Calculations on BaSr4O5 (space group C2/m) with DFT-HSE06 yield a calculated Eg of 4.40 eV.

Calculations on orthorhombic CaMgSb2 (space group Pmmn) with HISS (remark: doubtful: the k-points may have missed a band edge, or a crossing of bands) yield a calculated Eg of 0.17 eV.

Calculations on Y2TaNbSe8 (space group C2) with DFT-HSE06 yield a calculated Eg of 0.48 eV.

Calculations on tetragonal SrTaIr(100) (space group P4/nmm) (d_slab = 11.3 Å) with DFT-PBEsol yield a calculated Eg of 0.00 eV.

Calculations on tetragonal Ti4NO(100) (space group I41md) (d_slab = 10.4 Å) with DFT-PBEsol yield a calculated Eg of 0.00 eV.

With DFT-HSE06, we obtain for monoclinic TlCuTiTe3(010) (space group P21/m) (d_slab = 3.9 Å) a calculated Eg of 1.76 eV.

With rMS-RPBEl, we obtain for AuCd-type MoPt(110) (d_slab = 7.0 Å) a calculated Eg of 0.00 eV.

Calculations on monoclinic SrAuBiSe3 (space group P21/m) with DFT-HSE06 yield a calculated Eg of 0.00 eV.

Experiment gives bulk CdF2 (Fm-3m) a band gap of 8.0 eV (approximate). Calculations on the (110) surface of CdF2 (space group P42/mnm) (14.5 Å film) with HSEsol+SOC yield a calculated Eg of 4.36 eV.

With DFT-r2SCAN, we obtain for monoclinic Mg2CdHgSe4 (space group Cm) a calculated Eg of 1.42 eV.

Calculations on orthorhombic YWB4 (space group Pbam) with DFT-PBEsol (remark: doubtful: the gap is so narrow that the bands may be crossed or inverted) yield a calculated Eg of 0.13 eV.

Calculations on rhombohedral Li3CuCl4(11-20) (space group R3m) (d_slab = 5.7 Å) with DFT-HSE06 yield a calculated Eg of 4.49 eV.

Calculations on hexagonal CoNi2InSb(11-20) (space group P-6m2) (d_slab = 4.1 Å) with DFT-HSE06 yield a calculated Eg of 0.00 eV.

With DFT-HSE06, we obtain for a (001)-oriented slab of HfIn2 (t ≈ 13 Å, outermost In atoms replaced with Al) a calculated Eg of 0.00 eV.

Calculations on a (001) film of Ta4Mo (about 8 Å thick ({100} on the underlying cubic axes), with Zr for the outermost Ta) with PBEsol+DMFT yield a calculated Eg of 0.00 eV.

Calculations on the (100) surface of Cu2GeS2Te (space group Imm2) (5.9 Å film) with DFT (LDA) yield a calculated Eg of 0.00 eV.

Experiment gives In0.8Ga0.2As (alloy, zinc blende, F-43m) a band gap of 0.56 eV (film, 77 K, photoluminescence). With DFT-r2SCAN, we obtain for the (100) surface of In4GaAs5 (space group I-4m2) (8.5 Å film) a calculated Eg of 1.14 eV.

With DFT-HSE06, we obtain for tetragonal LiAgScAlSe4 (space group I-4) a calculated Eg of 3.10 eV.

With HSEsol, we obtain for trigonal MgBe2P2(11-20) (space group P-3m1) (d_slab = 9.1 Å) a calculated Eg of 1.45 eV.

Calculations on hexagonal CsY2TlSe4(11-20) (space group P-6m2) (d_slab = 4.1 Å) with optPBE-vdW yield a calculated Eg of 2.40 eV.

Calculations on tetragonal ScPd2In7(100) (space group I4/mmm) (d_slab = 4.5 Å) with DFT-HSE06 yield a calculated Eg of 0.00 eV.

Measurements on bulk HfIrGe (Pnma) find a band gap of 0 eV (a metal, no gap). With DFT (LDA), we obtain for hexagonal HfIrGe(10-10) (space group P63mc) (d_slab = 11.0 Å) a calculated Eg of 0.00 eV.

Calculations on the (010) surface of InGa2As2Sb (space group Cm) (8.4 Å film) with DFT-HSE06 yield a calculated Eg of 1.55 eV.

With DFT-HSE06, we obtain for orthorhombic GaAl3Sb2As2 (space group Amm2) a calculated Eg of 1.13 eV.

With HSE12, we obtain for cubic BaPdGa(001) (space group P213) (d_slab = 10.2 Å) a calculated Eg of 0.00 eV.

Calculations on the (010) surface of Ir6Zn5Ge (space group Cmmm) (12.7 Å film) with DFT-HSE06 yield a calculated Eg of 0.00 eV.

Calculations on triclinic RbCl2 (space group P-1) with GW (G0W0 from r²SCAN) yield a calculated Eg of 5.35 eV.

In experiments on bulk ReO3 (phase not stated), the band gap is 0 eV (metallic, no gap). Calculations on hexagonal ReO3(10-10) (space group P6/mmm) (d_slab = 15.4 Å) with DFT-HSE06 yield a calculated Eg of 0.00 eV.

With HSE12, we obtain for the (101) surface of Sc3Rh2Pt (space group P4/mmm) (9.1 Å film) a calculated Eg of 0.00 eV.

With DFT-r2SCAN, we obtain for rhombohedral ScCu4P2 (space group R-3m) a calculated Eg of 0.00 eV.

With HSE12s, we obtain for the (10-10) surface of Ag2CrO2 (space group P-3m1) (10.1 Å film) a calculated Eg of 0.00 eV.

With DFT-HSE06, we obtain for alpha-AgVO3(001) (d_slab = 10.6 Å) a calculated Eg of 3.39 eV.